When AgNbO3 (Pm-3m) is calculated with r2SCAN, the volume is 12.4 Å³/atom. Experiment gives AgNbO3 (Pbcm) a volume of 12.15 Å³/atom (292 K, diffraction).

We ran r2SCAN+rVV10 on Cu₃HgS₈ (R-3) and found that its volume is 17.2 Å³/atom.

We ran r2SCAN on Ba₃BiO₄Sn (P4/nmm) and found that its volume is 22.8 Å³/atom.

We ran r2SCAN+rVV10 on Br₆PoRu (C2) and found that its volume is 30.7 Å³/atom.